compound  space group  system  experiment  method  calculated E$_g$ [eV]
TaWV$_2$S$_8$  Pmm2, orthorhombic  +1.6% biaxial strain in the (010) plane  -  HSEsol  0.00
Mn$_2$CoGe  F$\bar{4}$3m, cubic  -1% biaxial strain in the (001) plane  -  DFT-HSE06  0.00
cotunnite (PbCl$_2$)  -  at 4 GPa  PbCl2 (Pnma): band gap 4.86 eV (probably a direct gap, at an unstated temperature, from optical spectra, on microcrystals embedded in NaCl)  DFT-HSE06  4.69
PtSi  Pm$\bar{3}$m, cubic  on the lattice of RuSi  unstrained PtSi (phase not stated): band gap 0 eV (metallic, no gap)  DFT-HSE06  0.00
Y3ZnIn2  P4/mmm  -  -  DFT-r2SCAN  0.00
TeO$_2$  C2, monoclinic  at 4.5 GPa  TeO2 (α, P41212) at ambient pressure: optical gap 3.75 eV  BEEF-vdW  2.97
Ba$_4$Zn$_2$Sb$_3$P  Cm, monoclinic  on the lattice of Ba4Zn2As3P  -  PBEsol0  1.30
Li$_2$SrSnTe$_2$Se$_2$  Fmm2, orthorhombic  -  -  r2SCAN-L  1.32